Simulation summary

Task: estimate the HSE06 result for Ti2N2IBr (P2_1/m).
Answer: theoretical VBM–CBM gap 0.51 eV

Task: estimate the LDA result for PdSb3As3P (Pm-3m).
Answer: magnetic moment 0.00 μ_B/atom

Task: estimate the PBEsol, for the best-conducting or the mean polarisation result for YNiSi2 (Cmcm) (wavelength: 633, thickness: 10).
Answer: lowest plasmon energy for the most conductive or the average polarisation 16.58 eV

Q: What does r2SCAN+rVV10 give for LaTeCl (P4/nmm)?
A: The ρ_calc is 5.89 g/cm3, the decomposition energy ΔEd (compound minus competing phases) is -24 meV/atom and the cohesive energy per atom is 5.05 eV/atom.

Q: What does r2SCAN give for copper(I) chloride (I4_1/amd)?
A: The theoretical VBM–CBM gap is 1.89 eV.
Measurements on CuCl (F-43m) find a band gap of 3.4 eV (4 K).

Q: What does r2SCAN give for CuTh2AsN2 (P63/mmc)?
A: The ρ_calc is 9.64 g/cm3, the decomposition energy ΔEd (compound minus competing phases) is -106 meV/atom and the cohesive energy per atom is 6.27 eV/atom.

Q: What does Boltzmann equation in PET-OMat, on a structure that the potential relaxed and DFT didn't give for TaRuAs (tantalum ruthenium arsenide) (F-43m) (temperature: 300)?
A: The average lattice thermal conductivity at 300 K from the Boltzmann transport equation with a machine-learned potential is 19.25 W/mK, the MLIP-BTE lattice thermal conductivity κL in the best-conducting direction at 300 K is 19.25 W/mK, the smallest eigenvalue of κ_lat (ML potential, phonon BTE, T = 300 K) is 19.25 W/mK, the anisotropy factor κ_lat(max)/κ_lat(min) at T = 300 K from the BTE with MLIP force constants is 1.00, the average lattice thermal conductivity without isotope scattering at 300 K from the Boltzmann transport equation with a machine-learned interatomic potential is 19.45 W/mK and the mean ratio of phonon linewidth to phonon frequency at 300 K from the Boltzmann equation with MLIP force constants is 0.5 %.

Q: What does r2SCAN give for Li2YIO6 (R-3)?
A: The magnetic moment is 0.00 μ_B/atom.